DFT results

Formula & Space group & Functional & Result & experiment \\
\hline
trigonal WHfCN & P3m1 & DFT-PBEsol & density 14.64 g/cm³; mean distance to the nearest neighbour 2.202 Å; lattice constant a 2.970 Å; lattice constant c 5.764 Å; mean distance from the Hf site to its 6 nearest neighbours 2.311 Å & - \\
hexagonal SrNaSb & P-62m & DFT-PBEsol & density 4.141 g/cm³; mean distance to the nearest neighbour 3.230 Å; lattice constant a 8.176 Å; lattice constant c 4.829 Å; mean distance from the Sb site to its 9 nearest neighbours 3.307 Å & a = 8.218 Å (single crystal, 200 K, single-crystal X-ray diffraction) \\
monoclinic KCuO2 (potassium cuprate(III)) & C2/m & DFT-PBEsol & density 3.837 g/cm³; mean distance to the nearest neighbour 2.044 Å; lattice constant a 7.462 Å; lattice constant b 2.790 Å; lattice constant c 6.629 Å; β of the conventional cell 122.4 ° & - \\
rock-salt SrSe & Fm-3m & DFT-PBEsol & density 4.630 g/cm³; mean distance to the nearest neighbour 3.103 Å; lattice constant a 6.206 Å; mean distance from the Sr site to its 6 nearest neighbours 3.103 Å & density 4.54 g/cm³, a = 6.23 Å (cF8) \\
tetragonal PdCu2H2 & I4/mmm & DFT-PBEsol & density 9.082 g/cm³; mean distance to the nearest neighbour 1.775 Å; lattice constant a 2.835 Å; lattice constant c 10.72 Å; mean distance from the Cu site to its 5 nearest neighbours 1.964 Å & - \\
cubic CaCl2 (calcium chloride) & Fm-3m & DFT-r2SCAN & density 2.446 g/cm³; mean distance to the nearest neighbour 2.903 Å; lattice constant a 6.704 Å; mean distance from the Cl site to its 4 nearest neighbours 2.903 Å & CaCl2 (hydrophilite, Pnnm): density 2.15 g/cm³ \\
LiAu2Al & Fm-3m & DFT-PBEsol & density 11.92 g/cm³; mean distance to the nearest neighbour 2.685 Å; lattice constant a 6.201 Å; mean distance from the Au site to its 8 nearest neighbours 2.685 Å & - \\
rock salt cesium chloride & Fm-3m & DFT-PBEsol & density 3.422 g/cm³; mean distance to the nearest neighbour 3.444 Å; lattice constant a 6.888 Å; mean distance from the Cs site to its 6 nearest neighbours 3.444 Å & density 3.23 g/cm³ (halite type, high-temperature phase), a = 6.94 Å (β, NaCl type) \\
cubic Laves phase Ir2La & - & DFT-PBEsol & density 15.59 g/cm³; mean distance to the nearest neighbour 2.857 Å; lattice constant a 7.640 Å; mean distance from the La site to its 16 nearest neighbours 3.203 Å & a = 7.688 Å (C15 Cu2Mg type) \\
antiperovskite InSc3C & - & DFT-PBEsol & density 4.761 g/cm³; mean distance to the nearest neighbour 2.438 Å; lattice constant a 4.502 Å; mean distance from the Sc site to its 2 nearest neighbours 2.251 Å & a = 4.54 Å (powder) \\
half-Heusler PdScSb & - & DFT-PBEsol & density 7.293 g/cm³; mean distance to the nearest neighbour 2.723 Å; lattice constant a 6.289 Å; mean distance from the Pd site to its 8 nearest neighbours 2.723 Å & - \\
tetragonal PbSnTe2 & P4/mmm & DFT-PBEsol & density 7.487 g/cm³; mean distance to the nearest neighbour 3.181 Å; mean distance from Pb to its 6 nearest neighbours 3.182 Å; mean distance from Sn to its 6 nearest neighbours 3.182 Å & - \\